GGA-PBE predicts that the (100) surface of Li2LuCl5 (space group I4/m) (12.1 Å film) has a CBM depth below vacuum of 3.82 eV.
r2SCAN meta-GGA gives a (110)-oriented slab of zinc selenide (approximately 8 Å thick, with Te on the outermost Se sites) a CBM depth below vacuum of 3.07 eV.
r2SCAN meta-GGA gives the (11-20) surface of LiAlS2 (space group R3m) (11.3 Å film) a CBM depth below vacuum of 3.56 eV.
HSE06@PBE gives a nanosheet of indium monosulfide (space group #160) (2-layer) a CBM depth below vacuum of 4.46 eV.
DFT-LDA gives Cd2ZnSSe2 (100) (space group #119) (8.4-Å-thick slab) a CBM depth below vacuum of 4.40 eV.
TPSS gives a (110)-oriented slab of cesium hexabromoplatinate (thickness: approx. 8 Å, indexing: ordered cell) a CBM depth below vacuum of 4.64 eV.
r2SCAN meta-GGA gives a (100) slab of SrCu2O3 (strontium copper oxide) (space group #65) (7.8-Å-thick slab) a CBM depth below vacuum of 4.16 eV.
HSE06@PBE predicts that tetragonal zirconia (100) (3.6-Å-thick slab) has a CBM depth below vacuum of 1.84 eV. Experiment gives ZrO2 (phase not stated) an electron affinity of 2.4 eV.
GGA-PBEsol gives a (110)-oriented slab of YScN2 (yttrium scandium nitride) (~10 Å thick ({100} of the parent cubic lattice), outermost Y replaced by Ga) a CBM depth below vacuum of 4.56 eV.
HSE06 hybrid DFT gives CuPt-ordered Ga0.5Al0.5As (11-20) (4.0-Å-thick slab) a CBM depth below vacuum of 3.45 eV.
DFT-LDA predicts that a nanosheet of alpha-germanium selenide (space group #62) (1-layer) has a CBM depth below vacuum of 3.59 eV. Experiment gives GeSe (Pnma) an electron affinity of 4.27 eV (ionisation energy less the band gap).
HSE06 hybrid DFT gives ordered Zr0.5Ti0.5O2 (100) (space group #119) (5.9-Å-thick slab) a CBM depth below vacuum of 3.51 eV.